Simulation summary

Q: What does SevenNet-l3i5 (machine-learned potential) give for TiCuRbN₂ in #115?
A: The energy of formation is -0.5 eV per atom.

Task: estimate the PET-MAD-S 1.6 (machine-learned potential) result for Ta₂HfN₃ in #164 (remark: without LO-TO splitting).
Answer: top optical phonon 557 cm⁻¹

Task: estimate the PBE result for LiH₂OCl in #63.
Answer: volume 12 Å³ per atom
Measurements on it find a volume of 11.10 Å³/atom (diffraction).

Q: What does PET-OMat-S (machine-learned potential) give for ordered Sn₀.₁Si₀.₄Ge₀.₅ in #8?
A: The bulk modulus is 65 GPa.

Q: What does GW (G0W0 from PBE) give for Al₅YN₆ in #164 (in the YGa₅N₆ lattice)?
A: The calculated smallest direct gap is 2.426 eV.

Task: estimate the PBE result for BaCd2P2 in P-3m1 (remark: doubtful).
Answer: mean electron mass 0.15 electron masses

Task: estimate the PBEsol result for LiNaSb₂Se₄ in #25 ([001] axis strained uniaxially by +2%).
Answer: energy relative to the unstrained cell 0.861 meV/atom and uniaxial stress, positive in tension 0.631 GPa

Task: estimate the PBE result for Sr3SiSe in P3m1 (at 2 GPa).
Answer: lattice constant a 4.893 Å, lattice constant c 7.817 Å, density 3.790 g/cm³, mean distance to the nearest neighbour 3.099 Å, shortest distance from Sr to its first shell of neighbours 2.893 Å and longest distance from Sr to its first shell of neighbours 3.748 Å

Q: What does MACE-MPA-0 (machine-learned potential) give for Sn₂Mo in #180?
A: The bulk modulus is 96 GPa.

Task: estimate the PBE result for La6ZnAlC2 in P4/mmm (on the lattice of La6ZnInC2).
Answer: density of states within about 0.2 eV of the Fermi level 1.054 states/eV per atom

Task: estimate the PBE result for Ru4GeSi3 in R3 (+3% biaxial strain in the (11-20) plane).
Answer: volume 14 Å³ per atom

Q: What does PBE give for BaTiO₃ (BTO) in #87 (-2% biaxial strain parallel to (001))?
A: The volume is 15 Å³ per atom.
When unstrained BaTiO3 (R3m) is measured, the volume is 12.83 Å³/atom (diffraction).